| Crystal | Space group | System | Method | Remark | Result | experiment |
|---|---|---|---|---|---|---|
| Ga<sub>2</sub>In<sub>2</sub>SSe<sub>3</sub> | #156 | -1% strain applied along the [11-20] axis | r2SCAN+D4 | doubtful: it includes the strain energy of another functional's geometry | E<sub>strain</sub> 0.482 meV per atom | - |
| Cu2InGaO4 | P-3m1 | - | PBE | without LO-TO splitting | highest-frequency Γ mode without LO–TO splitting 692 cm⁻¹ | - |
| AlInSb<sub>2</sub> | #8 | - | r2SCAN | - | density of states N(E) averaged over approximately E<sub>F</sub> ± 0.2 eV 0.405 states/eV per atom | - |
| Ca<sub>2</sub>Sr<sub>2</sub>As<sub>2</sub>O | #35 | -1% isotropic strain within the (100) plane | PBEsol | - | theoretical minimum vertical band gap 1.207 eV | - |
| NbS<sub>2</sub> | #164 | - | GFN1-xTB (tight binding) | - | V/N 15.3 Å³ per atom | - |
| In2Ga2P3As | R3m | +3% uniaxial strain along [0001] | rSCAN | - | directional harmonic mean hole mass ⟨1/m<sub>h</sub>*⟩⁻¹ 0.143 m₀ | - |
| SnGe7 | R3m | +1.5% biaxial strain in the (0001) plane | PBEsol | - | lattice parameter a 4.152 Å; lattice parameter c 39.89 Å; ρ 5.244 g/cm³; average nearest-neighbor distance 2.484 Å; smallest first-neighbour distance of tin 2.588 Å; largest Sn–ligand distance in the first coordination shell 2.645 Å | - |
| SnSi<sub>3</sub> | #115 | - | r2SCAN | - | V/N 23.4 Å³ per atom | - |
| ZnCdSSe | #156 | +3% biaxial strain parallel to (11-20), zero out-of-plane strain | Stillinger-Weber (force field) | - | E<sub>strain</sub> 20.18 meV per atom; mean in-plane stress σ<sub>∥</sub> (positive = tensile) 4.266 GPa | - |
| AlGaHg<sub>2</sub>O<sub>4</sub> | #164 | - | PBEsol | - | formation energy -1.57 eV per atom | - |
| NbSeI<sub>2</sub> | - | ultrathin sheet, biaxially strained in plane by +1.2% | PBEsol | - | conduction band minimum below the vacuum level 4.51 eV | - |
| cubic TiPbO<sub>3</sub> | #221 | - | LDA | without LO-TO splitting | highest-frequency Γ mode without LO–TO splitting 509 cm⁻¹ | TiPbO3 (tetragonal perovskite, P4mm): highest zone-centre phonon = 626.8 cm⁻¹ (ceramic, 300 K, unpolarised Raman) |